First-principles data

TaV$_{2}$N$_{3}$ (P31m) | PET-OMAD-S (machine-learned potential) (remark: without LO-TO splitting) | highest optical phonon frequency at Γ 608 cm-1
LaLu2Cu (P4mm) | DFT-HSE06 (remark: without LO-TO splitting) | highest optical phonon frequency at Γ 126 cm-1
beta-Si3N4 (P63/m), +2.25% shear strain between [0001] and [1-100] | DFT-PBEsol (remark: without LO-TO splitting) | highest optical phonon frequency at Γ 1040 cm-1 [lab value: unstrained Si3N4 (beta, P63/m): highest zone-centre phonon 1045 cm⁻¹ (ceramic, 300 K, micro-Raman)]
Fr$_{2}$NaScBr$_{2}$Cl$_{4}$ (I4/mmm), using the Fr$_{2}$AgScBr$_{2}$Cl$_{4}$ cell parameters | DFT-r2SCAN (remark: without LO-TO splitting) | highest optical phonon frequency at Γ 287 cm-1
CdPtSn$_{2}$O$_{6}$ (Cmmm) | MACE-MPA-0 (machine-learned potential) (remark: without LO-TO splitting) | highest optical phonon frequency at Γ 628 cm-1
Au$_{2}$HgSiS$_{2}$Se$_{2}$ (Fmm2), using the Ag$_{2}$HgSiS$_{2}$Se$_{2}$ cell parameters | DFT-PBEsol (remark: without LO-TO splitting) | highest optical phonon frequency at Γ 439 cm-1
TaNi$_{6}$Sn (P4/mmm), using the TaPt$_{6}$Sn cell parameters | DFT-PBEsol (remark: without LO-TO splitting) | highest optical phonon frequency at Γ 166 cm-1
V$_{2}$AlC (R3m) | DFT-PBEsol (remark: without LO-TO splitting) | highest optical phonon frequency at Γ 726 cm-1
Hf3GaN2 (Immm) | DFT-PBEsol (remark: without LO-TO splitting) | highest optical phonon frequency at Γ 511 cm-1
InGaAlP$_{3}$ (P3m1), +1% equibiaxial strain in (0001) | DFT-r2SCAN (remark: without LO-TO splitting) | highest optical phonon frequency at Γ 439 cm-1
ordered GeS$_{0.5}$Te$_{0.5}$ (R3m) | DFT (LDA) (remark: without LO-TO splitting) | highest optical phonon frequency at Γ 214 cm-1
laitakarite (Bi4Se3) (R-3m), -1.5% uniaxial strain along [1-100] | r2SCAN+D3(BJ) (remark: without LO-TO splitting) | highest optical phonon frequency at Γ 169 cm-1